Simulation summary

compound & symmetry & experimental value & theory & remark & result \\
\hline
Sr$_{3}$SbI$_{3}$ & #221 & - & HSE06 hybrid DFT & - & calculated smallest direct gap 1.93 eV; calculated band gap in the presence of spin-orbit coupling 1.74 eV; calculated smallest direct gap including spin–orbit coupling (SOC) 1.74 eV \\
TbPS$_{4}$ & #142 & - & HSE06 hybrid DFT & 4f levels left out & calculated smallest direct gap 3.24 eV \\
Zn2Se3O8 & C2/c & - & HSE06 hybrid DFT & - & calculated smallest direct gap 5.34 eV; calculated band gap in the presence of spin-orbit coupling 5.31 eV \\
KCuHfS$_{3}$ & #63 & band gap = 1.7 eV (powder, diffuse reflectance), optical gap = 1.7 eV (roughly, at an unstated temperature, by diffuse reflectance, on a powder) & HSE06 hybrid DFT & - & calculated smallest direct gap 1.69 eV; calculated band gap in the presence of spin-orbit coupling 1.64 eV; calculated smallest direct gap including spin–orbit coupling (SOC) 1.69 eV \\
K$_{2}$W(O$_{2}$)$_{4}$ & #167 & - & HSE06 hybrid DFT & - & calculated smallest direct gap 4.30 eV; calculated band gap in the presence of spin-orbit coupling 4.28 eV; calculated smallest direct gap including spin–orbit coupling (SOC) 4.29 eV \\
Hf$_{3}$Pt$_{4}$Sb$_{4}$ & #121 & - & r2SCAN meta-GGA & - & calculated smallest direct gap 1.56 eV; calculated band gap in the presence of spin-orbit coupling 0.95 eV \\
LiZrIrSn & #216 & - & HSE06 hybrid DFT & - & calculated smallest direct gap 2.63 eV; calculated band gap in the presence of spin-orbit coupling 2.14 eV; calculated smallest direct gap including spin–orbit coupling (SOC) 2.55 eV \\
MnSnF$_{6}$ & #149 & - & HSE06 hybrid DFT & - & calculated smallest direct gap 4.27 eV; calculated band gap in the presence of spin-orbit coupling 4.21 eV \\
Ag$_{2}$HfF$_{6}$ & #14 & - & r2SCAN meta-GGA & - & calculated smallest direct gap 2.91 eV; calculated band gap in the presence of spin-orbit coupling 2.79 eV \\
C4H4CuN4O6 & Pmna & - & HSE06 hybrid DFT & - & calculated smallest direct gap 3.81 eV \\
Sc$_{3}$SeI$_{4}$Cl$_{3}$ & #156 & - & r2SCAN+rVV10 & - & calculated smallest direct gap 1.98 eV; calculated band gap in the presence of spin-orbit coupling 1.74 eV \\
MgTe & #160 & MgTe (phase not stated): band gap = 3.5 eV (approximate); MgTe (zincblende, F-43m): band gap = 3.4 eV (direct, low temperature) & HSE06 hybrid DFT & - & calculated smallest direct gap 3.35 eV; calculated band gap in the presence of spin-orbit coupling 3.07 eV; calculated smallest direct gap including spin–orbit coupling (SOC) 3.07 eV \\
Na$_{3}$MnRh$_{2}$Se$_{6}$ & #12 & - & HSE06 hybrid DFT & - & calculated smallest direct gap 0.22 eV \\
Sr₆BiAl(BO₃)₆ & R-3, #148 & - & HSE06 hybrid DFT & - & calculated smallest direct gap 5.59 eV; calculated band gap in the presence of spin-orbit coupling 4.48 eV; calculated smallest direct gap including spin–orbit coupling (SOC) 4.55 eV \\
K$_{2}$Tl$_{3}$AgBr$_{6}$ & #12 & - & HSE06 hybrid DFT & - & calculated smallest direct gap 3.61 eV; calculated band gap in the presence of spin-orbit coupling 3.33 eV; calculated smallest direct gap including spin–orbit coupling (SOC) 3.47 eV \\
Na$_{8}$As$_{2}$Po & #71 & - & HSE06 hybrid DFT & - & calculated smallest direct gap 0.74 eV; calculated band gap in the presence of spin-orbit coupling 0.66 eV; calculated smallest direct gap including spin–orbit coupling (SOC) 0.66 eV \\
vacancy-ordered double perovskite (NH$_{4}$)$_{2}$TeBr$_{6}$ & - & - & HSE06 hybrid DFT & - & calculated smallest direct gap 2.69 eV; calculated band gap in the presence of spin-orbit coupling 2.24 eV; calculated smallest direct gap including spin–orbit coupling (SOC) 2.58 eV \\
CdZn$_{4}$Se$_{5}$ & #119 & Cd0.2Zn0.8Se (alloy, zincblende, F-43m): band gap = 2.37 eV (film, 300 K, spectroscopic ellipsometry) & GW (G₀W₀@r2SCAN) & - & calculated smallest direct gap 2.38 eV; QP weight at the VBM 0.78; quasiparticle renormalization factor Z at the CBM 0.81; calculated band gap in the presence of spin-orbit coupling 2.27 eV; calculated smallest direct gap including spin–orbit coupling (SOC) 2.27 eV \\
C$_{26}$H$_{18}$Cl$_{2}$N$_{2}$Pd & #2 & - & HSE06 hybrid DFT & - & calculated smallest direct gap 2.57 eV; calculated band gap in the presence of spin-orbit coupling 2.49 eV \\
CdIn$_{2}$NpCl$_{8}$ & #10 & - & HSE06 hybrid DFT & - & calculated smallest direct gap 1.76 eV \\
zinc-blende ZnSe & #216 & band gap = 2.82 eV (zincblende, direct), band gap = 2.82 eV & HSE06 hybrid DFT & - & calculated smallest direct gap 2.42 eV; calculated band gap in the presence of spin-orbit coupling 2.28 eV; calculated smallest direct gap including spin–orbit coupling (SOC) 2.28 eV \\
FeAlTeO6 & P-31c & - & r2SCAN+U & - & calculated smallest direct gap 2.40 eV; calculated band gap in the presence of spin-orbit coupling 2.40 eV \\
C$_{15}$H$_{9}$N & #43 & - & HSE06 hybrid DFT & - & calculated smallest direct gap 3.41 eV; calculated band gap in the presence of spin-orbit coupling 2.95 eV \\
CuC$_{10}$N$_{2}$H$_{6}$I$_{4}$Br$_{2}$ & #2 & - & HSE06 hybrid DFT & - & calculated smallest direct gap 2.54 eV; calculated band gap in the presence of spin-orbit coupling 2.45 eV \\
C14H12F2O8Zn & C2/c & - & r2SCAN+rVV10 & - & calculated smallest direct gap 3.22 eV \\
Cs$_{2}$RbTiBr$_{6}$ & #59 & - & HSE06 hybrid DFT & - & calculated smallest direct gap 2.55 eV \\
SrCa5O6 & C2/m & - & HSE06 hybrid DFT & - & calculated smallest direct gap 5.48 eV; calculated band gap in the presence of spin-orbit coupling 5.18 eV \\
MnCr$_{2}$GeSe$_{6}$ & #146 & - & HSE06 hybrid DFT & - & calculated smallest direct gap 0.93 eV \\
LiBBr4 & P-42c & - & HSE06 hybrid DFT & - & calculated smallest direct gap 6.10 eV; calculated band gap in the presence of spin-orbit coupling 5.83 eV \\
VWO$_{4}$ & #33 & - & HSE06 hybrid DFT & - & calculated smallest direct gap 0.41 eV \\
Ba$_{4}$Mg(CN$_{2}$)$_{4}$F$_{2}$ & #14 & - & HSE06 hybrid DFT & - & calculated smallest direct gap 4.98 eV; calculated band gap in the presence of spin-orbit coupling 4.96 eV \\
In$_{5}$Br$_{3}$Cl$_{2}$ & #12 & - & HSE06 hybrid DFT & - & calculated smallest direct gap 1.47 eV; calculated band gap in the presence of spin-orbit coupling 1.43 eV \\